Simulation summary

Calculations on SrNbIr (No. 129) with PBEsol yield a V/N of 24.7 Å³ per atom. With PET-OMat-S (machine-learned potential), we obtain for V2TaNb2C5 (No. 12) a V/N of 10.5 Å³ per atom. Experiment gives CdS (F-43m) a volume of 24.81 Å³/atom (diffraction). With r2SCAN, we obtain for NaCl-type cadmium sulfide a V/N of 20.3 Å³ per atom. Calculations on CoNi2Si3 (P21/m) with PET-OMat-S (machine-learned potential) yield a V/N of 11.5 Å³ per atom. With r2SCAN, we obtain for SrCa2Zn2 (No. 65) a V/N of 31.8 Å³ per atom. Calculations on Ta12SnAu3 (No. 202) with SG4 yield a V/N of 17.6 Å³ per atom. With r²SCAN+D3(BJ)-ATM, we obtain for La8Sb3As2S3 (C2/m) a V/N of 30.0 Å³ per atom. With EAM (force field), we obtain for Fe5CoPd2Pt2 (Pmm2) a V/N of 12.7 Å³ per atom. Measurements on CsNiBr3 (P63/mmc) find a volume of 29.66 Å³/atom (100 K, diffraction). Calculations on CsNiBr3 (P63/mmc) with r2SCAN yield a V/N of 31.1 Å³ per atom. Calculations on Cs2TcFCl5 (No. 107) with PET-MAD-S 1.6 (machine-learned potential) yield a V/N of 29.1 Å³ per atom. Calculations on La5CoAu2 (No. 55) with PBEsol yield a V/N of 27.6 Å³ per atom. Calculations on Co3Ni (No. 59) with r2SCAN yield a V/N of 10.6 Å³ per atom. With PET-OMAD-S (machine-learned potential), we obtain for MgAg3Ga3 (R-3m) a V/N of 18.4 Å³ per atom. Calculations on PdPt5B4 (No. 5) with MS-B86bl yield a V/N of 12.1 Å³ per atom. Calculations on SrCaSn6 (R-3m) with PBEsol yield a V/N of 27.1 Å³ per atom. With PBEsol, we obtain for AlVO4 (Cmcm) a V/N of 10.8 Å³ per atom. With PBEsol, we obtain for Al2GaB3N6 (No. 157) a V/N of 8.3 Å³ per atom. With MACE-MPA-0 (machine-learned potential), we obtain for NiSnSb (Pmn21) (remark: doubtful: it relaxed to a cell whose proportions differ from the given one's by over 8%) a V/N of 21.1 Å³ per atom. Experiment gives HfO2 (P21/c) a volume of 11.53 Å³/atom (diffraction). With PBEsol, we obtain for rutile hafnium oxide (No. 136) a V/N of 12.5 Å³ per atom. Calculations on cubic potassium hexabromoiridate(IV) with MACE-MPA-0 (machine-learned potential) yield a V/N of 33.0 Å³ per atom. With r2SCAN, we obtain for In2Al5GaP6Sb2 (Cm) a V/N of 23.8 Å³ per atom. With r2SCAN, we obtain for Hf5Fe4Ga (No. 123) (remark: doubtful) a V/N of 16.1 Å³ per atom. Calculations on NdP5 (No. 11) with PBEsol (remark: doubtful: this method may have relaxed the cell to another structure than the given one) yield a V/N of 18.6 Å³ per atom. With PBEsol, we obtain for RbLiTeCl6 (P312) a V/N of 30.5 Å³ per atom. Calculations on Ba4As2O (I4mm) with MACE-MPA-0 (machine-learned potential) yield a V/N of 34.0 Å³ per atom. With PBEsol, we obtain for Zr10Ga6N (P-31m) a V/N of 18.4 Å³ per atom. Calculations on Ni5Pd3Cu4Sn4 (Pmmm) with MACE-MPA-0 (machine-learned potential) yield a V/N of 14.3 Å³ per atom. When MoO3 (Pnma) is measured, the volume is 12.68 Å³/atom (diffraction). Calculations on MoO3 (P4/nmm) with PET-OMat-S (machine-learned potential) yield a V/N of 14.6 Å³ per atom. Calculations on Au2Ag2Ga (C2/c) with HSEsol yield a V/N of 16.6 Å³ per atom. Calculations on MgHg3S3Se (No. 160) with PBEsol yield a V/N of 25.5 Å³ per atom. In the lab, TiCo3 (Pm-3m) shows a volume of 11.80 Å³/atom (diffraction). With PBEsol, we obtain for TiCo3 (No. 139) a V/N of 11.3 Å³ per atom. With PET-MAD-S 1.6 (machine-learned potential), we obtain for BaSnF6 (R-3m) a V/N of 15.1 Å³ per atom.